Simulation summary

Formula	Symmetry	Functional	Shear modulus [GPa]	Young's modulus [GPa]	Poisson ratio	Density [g/cm³]	Hydrostatic bulk modulus [GPa]	Universal anisotropy index	measured
La2NiPtSi4	Amm2	r²SCAN	60.6	154	0.27	7.07	113	0.16	-
MnNi2Rh	P4/mmm	r²SCAN	82.5	214	0.30	9.42	175	1.8	-
BaZn2Ga	Amm2	r²SCAN	21.9	56.3	0.29	5.88	43.8	0.91	-
SrPd2Zn	R-3m	r²SCAN	27.1	70.5	0.30	7.00	56.6	1.2	-
Sc3Pd2Ga	P4/mmm	r²SCAN	36.7	98.7	0.34	6.36	106	1.2	-
TmPdSn	P-62m	r²SCAN	47.4	124	0.31	10.4	108	0.69	-
SrPdO3	P6_3mc	r²SCAN	19.9	54.6	0.37	5.77	69.1	29	-
TiTeSe4	C2/m	r2SCAN+rVV10	18.3	46.3	0.26	5.31	26.3	5.9	-
rocksalt zirconium nitride	Fm-3m	r²SCAN	157	392	0.25	7.25	264	0.38	shear modulus = 153 GPa (rock salt, average shear modulus), Young's modulus = 495 GPa (fcc), Poisson's ratio = 0.22 (sound velocity), density = 7.09 g/cm³ (fcc), bulk modulus = 248 GPa
Zr3TiN4	R-3m	r²SCAN	164	408	0.24	6.86	266	0.26	-
KNbO(P2O7)	P2_1/c	r²SCAN	19.4	48.6	0.25	2.97	30.6	2.0	-
Sc6Zn5Ge	Cmmm	r²SCAN	48.2	122	0.26	5.03	84.5	1.3	-
LaNiCuAl5	Imm2	r²SCAN	67.4	165	0.22	4.77	99.5	0.14	-
Sr7Al13	P-3m1	r²SCAN	36.3	86.7	0.20	3.24	47.4	0.10	-
Tutton salt Rb2Mg(SeO4)2·6H2O	-	r²SCAN	9.4	25.1	0.33	2.71	25.2	0.76	-
Pd8Cu2Bi	C2/m	r²SCAN	41.4	114	0.38	11.8	163	1.5	-